## Lu6Mn2Fe (P-62m)
DFT (r2SCAN) results
ΔHf: 0.0 eV atom⁻¹

## Sn2CaF6 (Pmn21, orthorhombic)
DFT-PBE results
ΔHf: -2.8 eV atom⁻¹

## cubic CrLaO3
r2SCAN+U results
ΔHf: -3.2 eV atom⁻¹
expt.: CrLaO3 (Pnma): formation enthalpy -1536 kJ/mol (298.15 K, from solid-state cell emf measured at 875-1175 K)

## BaCo5Ga6 (P6/mmm)
DFT (r2SCAN) results
ΔHf: -0.1 eV atom⁻¹

## Mn5Y3O12 (Pm, monoclinic)
DFT (r2SCAN) results
ΔHf: -2.8 eV atom⁻¹

## Ga4Ni3Ca12 (R3, rhombohedral)
DFT (r2SCAN) results
ΔHf: -0.2 eV atom⁻¹

## LiH6AsO6 (P31c, trigonal)
r2SCAN+rVV10 results
ΔHf: -1.3 eV atom⁻¹

## CrBe2HgF6 (C2/m, monoclinic)
r2SCAN+U results
ΔHf: -2.9 eV atom⁻¹

## Hg4O2BrF (Pc, monoclinic)
r2SCAN+D4 results
ΔHf: -0.7 eV atom⁻¹

## La4I9Br3 (P1, triclinic)
r2SCAN+rVV10 results
ΔHf: -1.9 eV atom⁻¹

## AlBeFe2Mn4 (Pmm2, orthorhombic)
r2SCAN+rVV10 results
ΔHf: -0.1 eV atom⁻¹

## ZnAgF4 (P21/c, monoclinic)
r2SCAN+rVV10 results
ΔHf: -2.0 eV atom⁻¹

## BaMnO2 (P3121)
DFT (r2SCAN) results
ΔHf: -2.4 eV atom⁻¹

## HgBaO2 (R-3m, rhombohedral)
r2SCAN+rVV10 results
ΔHf: -1.8 eV atom⁻¹

## HgPbF8 (C2/m, monoclinic)
DFT (r2SCAN) results
ΔHf: -1.5 eV atom⁻¹

## Li3AuSe2 (P42/mcm)
DFT (r2SCAN) results
ΔHf: -1.1 eV atom⁻¹

## MnK2Se2 (Ibam, orthorhombic)
DFT (r2SCAN) results
ΔHf: -1.3 eV atom⁻¹

## Cs2MgCo2Se4 (P42/nnm)
r2SCAN+rVV10 results
ΔHf: -1.0 eV atom⁻¹

## MnNi2Cl6 (C2/m, monoclinic)
r2SCAN+U+rVV10 results
ΔHf: -1.2 eV atom⁻¹

## C14 Fe2Sc (P63/mmc, hexagonal)
DFT-PBE results
ΔHf: -0.3 eV atom⁻¹

## Au4K3 (R-3m, rhombohedral)
DFT (r2SCAN) results
ΔHf: -0.3 eV atom⁻¹

## InIrTaLi (F-43m, cubic)
DFT-PBE results
ΔHf: -0.4 eV atom⁻¹

## Ni2FeLi (Fm-3m, cubic)
DFT (r2SCAN) results
ΔHf: 0.0 eV atom⁻¹

## Ga2Si2Te5 (F-43m, cubic)
DFT-PBE results
ΔHf: -0.2 eV atom⁻¹